Calculated properties

| Crystal | Space group | System | Theory | Remark | Result | measured |
|---|---|---|---|---|---|---|
| hexagonal manganese(II) carbodiimide | P6_3/mmc, no. 194 | - | HSE06 | not the ground state | lowest optical phonon at the zone centre (negative if imaginary) 48.43 cm⁻¹ | - |
| tetragonal Fe5Ga4Mn | P4/mmm, no. 123 | +1.12% shear deformation between [100] and [001] | PBEsol | - | density of states within about 0.2 eV of the Fermi level 1.160 states/eV per atom; spin polarisation near the Fermi level -21.34 %; largest spin moment on one atom 2.002 μB; energy relative to the unstrained cell 0.644 meV/atom; shear stress 1.577 GPa | - |
| TiMo2TaTe8 | P-6m2 | - | PBEsol | - | density of states within about 0.4 eV of the Fermi level 0.438 states/eV per atom | - |
| La4Y3AlO12 | P-1 | -2.4% biaxial strain in the (100) plane | evGW@r²SCAN | - | computed smallest direct gap 8.345 eV | - |
| tetragonal BiIn2S | P4/mmm, no. 123 | - | r2SCAN | - | computed band gap 0.0 eV | - |
| tetragonal Au4Cu3Hg | I4/mmm, no. 139 | - | LDA | doubtful | density of states within about 0.2 eV of the Fermi level 0.335 states/eV per atom | - |
| monoclinic IrMoNi | P2_1/m, no. 11 | - | LDA | - | density of states within about 0.2 eV of the Fermi level 0.760 states/eV per atom | - |
| cubic LaTiO3 | Pm-3m | at 8 GPa | mBEEF | - | volume 12 Å³/atom | LaTiO3 (Pm-3m) at ambient pressure: volume 12.05 Å³/atom (diffraction) |
| monoclinic FeIr4 | C2/m, no. 12 | biaxially strained by -3% in the (001) plane | HSE06 | - | density of states within about 0.4 eV of the Fermi level 0.492 states/eV per atom; largest spin moment on one atom 3.466 μB | - |
| tetragonal Ca2O4Ti | P4_122, no. 91 | uniaxially strained by +1.5% along [001] | r2SCAN | - | volume 14 Å³/atom | - |
| D019 Co3W | - | biaxially strained by +1.6% in the (10-10) plane | PBEsol | - | density of states within about 0.2 eV of the Fermi level 0.752 states/eV per atom; spin polarisation near the Fermi level -5.46 %; largest spin moment on one atom 0.356 μB; mean in-plane stress, positive in tension 8.972 GPa | - |
| SrMnGa | P4/nmm | - | PBEsol | without LO-TO splitting | highest zone-center phonon 224 cm-1 | - |
| orthorhombic Al5Sb3Se3 | Pmm2, no. 25 | - | r²SCAN+D4 | doubtful: it includes the strain energy of another functional's geometry | formation energy -0.5 eV/atom | - |
| monoclinic Cd2Hg4S3Se3 | Cm, no. 8 | - | PBEsol | - | formation energy -0.3 eV/atom | - |
| monoclinic Au2CO3 | P2_1/m, no. 11 | - | evGW0@PBEsol | - | computed band gap 1.5 eV | - |
| tetragonal CoRuW2 | P4/mmm, no. 123 | - | r2SCAN | - | computed band gap 0.0 eV | - |
| rhombohedral CdI6K2Sn | R3, no. 146 | - | GW (G0W0@r²SCAN) | - | computed band gap 2.4 eV | - |
| orthorhombic Mg5Se4Te | Immm, no. 71 | (100) plane strained biaxially by +2%, remaining dimensions unchanged | vdW-DF | - | hole mass (harmonic mean over directions) 0.421 m_e | - |
| RbHg2InTe4 | I222 | - | MGGAC | - | hole mass (harmonic mean over directions) 1.166 m_e | - |
| tetragonal Ta3V5 | P4/mmm, no. 123 | - | PET-OMAD-S (machine-learned potential) | - | shear modulus (Hill average) 22.55 GPa; Young's modulus (Hill average) 64.79 GPa; elastic constant C11 237.3 GPa; elastic constant C12 143.2 GPa; elastic constant C13 132.5 GPa; elastic constant C33 244.0 GPa | - |
| orthorhombic CrNi2Rh | F222, no. 22 | biaxially strained by +2.4% in the (001) plane | MACE-MPA-0 (machine-learned potential) | - | volume 12 Å³/atom | - |
| rhombohedral C3CrTaW2 | R3m, no. 160 | 3 GPa | r2SCAN | - | volume 11 Å³/atom | - |
| cubic Ca3O4Sr | Pm-3m, no. 221 | - | r2SCAN | - | volume 15 Å³/atom | - |
| orthorhombic Sc2Sn3Ti3Zr | Amm2, no. 38 | - | BEEF-vdW | - | formation energy -0.4 eV/atom | - |